First-principles data

Compound; Symmetry; Method; Remark; Result; measured
vanadium digermanide; Fddd; DFT (LDA); -; density of states within about 0.4 eV of the Fermi level 0.548 states/eV per atom; -
TiWNiAl5; P2; EAM (force field); "doubtful: it relaxed to a cell whose proportions differ from the given one's by over 8%; without LO-TO splitting"; highest zone-center phonon frequency 328 cm-1; -
Ac2Sc4O8IBr; I4/mmm; DFT-PBEsol; -; mean electron effective mass 0.81 m_e; -
alpha-ditantalum carbide; -; DFT-r2SCAN; -; elastic Debye temperature 435.6 K; -
brookite (titanium(IV) oxide); -; DFT-r2SCAN; -; "lattice constant a 5.149 Å; lattice constant b 9.195 Å; lattice constant c 5.459 Å; density 4.104 g/cm³; mean distance to the nearest neighbour 1.889 Å; shortest distance from Ti to its first shell of neighbours 1.871 Å"; a = 5.145, b = 9.184, c = 5.447 Å (diffraction, on the paper's own axes), density = 4.14 g/cm³ (brookite, printed as specific gravity)
HfW2Se8; P-3m1; vdW-DF2; -; lowest optical phonon at the zone centre (negative if imaginary) -28.74 cm⁻¹; -
Pd4AuIn; C2/m; TM; -; computed band gap 0.00 eV; -
ZnIn2SnAs4; I-42m; DFT-HSE06; -; formation energy -0.32 eV/atom; -